First-principles data

According to GW (G₀W₀@PBEsol), the (001) surface of Li2O (P42/mnm) (13.8 Å film) has a calculated E_gap of 5.3 eV. Experiment gives bulk Li2O (Fm-3m) a band gap of 8.0 eV.
At the r²SCAN+rVV10 level, a neutral Te-on-S antisite in Cd2Zn2STe3 (Pm) (32-atom cell, from the pure elements) shows an E_form of 0.8 eV.
According to DFT-r2SCAN, HgIn₂PbI₂Cl₂ (Cm) has a V/N of 35 Å³/atom.
According to DFT-r2SCAN, CrMnRh6 (P4/mmm) has an electronic density of states near the Fermi level (within about 0.4 eV) of 1.017 states/eV per atom, a spin polarisation of the electronic states near the Fermi level of 27.57 % and a largest single-site spin moment (m_max) of 3.595 Bohr magnetons.
According to r²SCAN+rVV10, the ScCuOS (11-20) surface (R-3m) (5.4-Å-thick slab) has a calculated E_g^dir of 1.085 eV.
At the r²SCAN+SOC level, a neutral interstitial H atom in Ti₄Pt₃ (R-3) (titanium-rich, 28 atoms/cell) (remark: doubtful: it includes the strain energy of another functional's geometry) shows an E_form of 0.3 eV.
At the DFT-PBEsol level, ScHfAs (P4/nmm) shows a calculated E_gap of 0.0 eV.
According to OFR2, Sr substituting for Ir in CoSb2-type IrN₂ (site fraction 1/12) has a calculated HOMO-LUMO energy gap ΔE_HL of 0.000 eV.